With MS-B86bl, we obtain for RhNi₃ [Pmmn, No. 59] a computed bandgap energy of 0.00 eV.
Calculations on neptunium tribromide (NpBr₃) [P6₃/m, No. 176] with r2SCAN yield a computed bandgap energy of 1.34 eV.
Calculations on VWMnGe [F4̄3m, No. 216] with SCAN (remark: not the ground state; doubtful) yield a computed bandgap energy of 0.00 eV.
With HSE06, we obtain for ScBi₂SeS₃Cl [Cm, No. 8] a computed bandgap energy of 2.54 eV.
With PBEsol, we obtain for ordered Mg₀.₅Cd₀.₅S [P4/mmm, No. 123] (under 3 GPa) (remark: doubtful: the gap is so narrow that the bands may be crossed or inverted) a computed bandgap energy of 0.06 eV.
Calculations on CuNb₂Se₆ [C2/m, No. 12] with PBEsol+DMFT yield a computed bandgap energy of 0.00 eV.
Calculations on NpAlGa [P6/mmm] (+2.4% biaxial strain in the (0001) plane) with HISS yield a computed bandgap energy of 0.00 eV.
Experiment gives unstrained PbFe0.5Nb0.5O3 (perovskite, Cm) a band gap of 2.67 eV (ceramic). Calculations on Pb₂FeNbO₆ [Fm3̄m, No. 225] (under uniaxial strain of +2.4% in the [110] direction) with HSE06 (remark: not the ground state) yield a computed bandgap energy of 2.46 eV.